Simulation summary

formula; symmetry; system; theory; remark; result; measured
trigonal Pd₂AgGa₂; P3̄m1; -; r2SCAN; -; lowest optical phonon at the zone centre (negative if imaginary) 79.74 cm⁻¹; -
orthorhombic RbAuSe; Cmcm; -; PBEsol; -; hole mass (harmonic mean over directions) 0.743 m_e; -
rhombohedral MoSiC₂; R3m; -; sX-LDA; -; theoretical band gap 0.00 eV; -
tetragonal Al₂GeS; I4̄2d; (110)-plane biaxial strain: -0.5%; SG4; -; theoretical band gap 0.94 eV; -
tetragonal Sr₃CaZn₂; P4/mmm; -; LDA; -; volume 31.9 Å³/atom; -
tetragonal Al₄SbPBi₂; I4̄; -; r2SCAN+SOC; -; theoretical smallest direct gap 0.679 eV; -
orthorhombic Mo₇Al; Cmmm; -; BLYP; -; theoretical band gap 0.00 eV; -
trigonal Be₃Hg₂ZnS₆; P3m1; -; r2SCAN; -; hole mass (harmonic mean over directions) 0.603 m_e; -
Pt3SeS3Te2; P3m1; +1.2% biaxial strain in the (0001) plane; r2SCAN+D3(BJ); -; lowest optical phonon at the zone centre (negative if imaginary) 33.11 cm⁻¹; -
monoclinic Hf₂GaN; Cm; -; PBEsol; -; theoretical band gap 0.00 eV; -
rhombohedral KNa₂Au₃As₂; R3̄m; -; N12-SX; -; hole mass (harmonic mean over directions) 0.190 m_e; -
cubic Ba₂ZrPbO₆; Fm3̄m; +1% uniaxial strain parallel to [111]; PET-MAD-S 1.6 (machine-learned potential); -; volume 15.4 Å³/atom; -
hexagonal Sc₃GaN; P6₃/mmc; -; MACE-MPA-0 (machine-learned potential); -; "elastic constant C11 183.5 GPa; elastic constant C12 40.55 GPa; elastic constant C13 12.27 GPa; elastic constant C33 190.4 GPa; elastic constant C44 -0.62 GPa"; -
NH4At; Imm2; +1% biaxial strain in the (001) plane; PBEsol0; -; theoretical smallest direct gap 4.422 eV; -
orthorhombic Mg₂Zn₂S₃Te; Amm2; -; PET-OMat-S (machine-learned potential); without LO-TO splitting; top optical phonon 369 cm-1; -
monoclinic Cs₂AgAuCd₂Se₄; C2/m; -; r2SCAN; -; mean electron mass 0.31 m_e; -
Au2Ga2SeS3; Cm; -; TASK; -; hole mass (harmonic mean over directions) 0.582 m_e; -
monoclinic Y₃Sc₂InN₆; C2/m; -; optB86b-vdW; -; theoretical band gap 0.69 eV; -
hexagonal BaPdO₃; P6₃22; cell parameters taken from CaPdO₃; r2SCAN; -; theoretical band gap 1.99 eV; -
orthorhombic SrSnO₃ (strontium tin oxide); Cmcm; -1.6% uniaxial strain parallel to [100]; r2SCAN; without LO-TO splitting; top optical phonon 682 cm-1; -
tetragonal MnRuZn₄; P4/mmm; -; WC; -; "density of states within about 0.2 eV of the Fermi level 0.611 states/eV per atom; spin polarisation near the Fermi level -17.29 %; largest spin moment on one atom 2.599 μB"; -
cubic calcium zirconium hexafluoride; -; +2.4% equibiaxial strain in (001), other strain components zero; PBEsol; without LO-TO splitting; top optical phonon 593 cm-1; unstrained CaZrF6 (Fm-3m): highest zone-centre phonon = 637 cm⁻¹ (powder, 295 K, micro-Raman)
orthorhombic ScSeCl; Pmmn; -; DD-RSH-CAM; -; theoretical band gap 2.92 eV; -
orthorhombic Ta₂Mo₃; Fmmm; -; MACE-MPA-0 (machine-learned potential); -; "shear modulus (Hill average) 93.01 GPa; Young's modulus (Hill average) 251.3 GPa; Poisson's ratio (Hill average) 0.351; longitudinal speed of sound in a polycrystal 5.604 km/s; transverse speed of sound in a polycrystal 2.684 km/s; elastic Debye temperature 351.4 K"; -